DFT results

Within r2SCAN, HfTi3Si2Ge2 [Pm] (+0.5% uniaxial strain along [001]) is found to have a V/N of 16.0 Å^3/atom. Within PBEsol, Ti2VMo2 [R-3m] (at 6 GPa) is found to have a V/N of 14.5 Å^3/atom. CuHg2GaSe4 [Fmm2] was studied in r2SCAN, where its V/N equals 25.5 Å^3/atom. Within MACE-MPA-0 (machine-learned potential), Cs3SnSb3 [Cm] is found to have a V/N of 45.8 Å^3/atom. Experiment gives C24H12 (P21/c) at ambient pressure a volume of 9.85 Å³/atom (diffraction). Within r2SCAN+rVV10, coronene (C24H12) (at 6 GPa) (remark: doubtful: the cell isn't fully relaxed) is found to have a V/N of 7.6 Å^3/atom. Ti6CSb [R-3] was studied in MACE-MPA-0 (machine-learned potential), where its V/N equals 16.1 Å^3/atom. Within PBEsol, Au3Cu4Si [P4/mmm] is found to have a V/N of 13.8 Å^3/atom. TiZnMg2 [P4/mmm] was studied in optB86b-vdW, where its V/N equals 17.8 Å^3/atom. Within PBEsol, LuScNb2Si2 [Pmma] is found to have a V/N of 18.6 Å^3/atom. As measured, Mn3Si (Fm-3m) has a volume of 11.71 Å³/atom (diffraction). Mn3Si [Pm-3n] was studied in HSE06 (remark: doubtful), where its V/N equals 15.5 Å^3/atom. Fe2TeSeS2 [Pm] (+3% biaxial strain in the (100) plane) was studied in MACE-MPA-0 (machine-learned potential), where its V/N equals 16.8 Å^3/atom. Measurements on GeO2 (P42/mnm) find a volume of 9.20 Å³/atom (diffraction). Within HSE06, α-PbO2-type GeO2 [Pbcn] is found to have a V/N of 9.1 Å^3/atom. Within PET-MAD-S 1.6 (machine-learned potential), Cd3SnPb2As3Sb3 [Cm] is found to have a V/N of 32.4 Å^3/atom. Within TM, Mg2Pt9Ir [P4/mmm] (remark: doubtful) is found to have a V/N of 14.9 Å^3/atom. In experiments on C12H4N2S2 (P-1), the volume is 12.47 Å³/atom (150 K, diffraction). Within r2SCAN+D3(BJ), C12H4N2S2 [P-1] is found to have a V/N of 12.1 Å^3/atom. Within PBEsol, Zr3As4 [I-43d] (-2.4% uniaxial strain along [001]) is found to have a V/N of 18.6 Å^3/atom. Within r2SCAN, Ir3Cu2Zn3 [Immm] is found to have a V/N of 13.2 Å^3/atom. AlSeF [P-1] was studied in HSE06+D3(BJ), where its V/N equals 18.2 Å^3/atom. Within PBEsol, Ti4CN3 [Cmmm] is found to have a V/N of 9.4 Å^3/atom. NbAuAl [P63/mmc] was studied in r2SCAN, where its V/N equals 16.7 Å^3/atom. MoFeGa [I4mm] was studied in HSE06 (remark: doubtful), where its V/N equals 12.8 Å^3/atom. HfPt2NiGe2 [P-4m2] was studied in PBEsol, where its V/N equals 16.0 Å^3/atom. Within PBEsol, GeTiO3 [P4mm] is found to have a V/N of 12.4 Å^3/atom. Within PBEsol, ZnY2SiN4 [I-42m] is found to have a V/N of 13.9 Å^3/atom. Rb2BaZn2S4 [C2/m] was studied in LDA, where its V/N equals 26.8 Å^3/atom. Ir3PtPd [R3m] (at 2.5 GPa) was studied in PBEsol, where its V/N equals 14.2 Å^3/atom. FeZn2Al6 [P-62m] (+1% biaxial strain in the (0001) plane) was studied in PBEsol, where its V/N equals 14.8 Å^3/atom. Sc2HfZrRh12 [I4/mmm] was studied in r2SCAN, where its V/N equals 15.0 Å^3/atom. SnSeTe [P3m1] was studied in rev-vdW-DF2, where its V/N equals 27.9 Å^3/atom. MnRu3 [Pmmn] (+2.4% biaxial strain in the (001) plane) was studied in r2SCAN, where its V/N equals 13.3 Å^3/atom. Within PBEsol, Y4Au4SiGe3 [Cm] (-2.4% biaxial strain in the (010) plane) is found to have a V/N of 19.6 Å^3/atom. TaCu5 [P4/mmm] was studied in r2SCAN, where its V/N equals 12.6 Å^3/atom.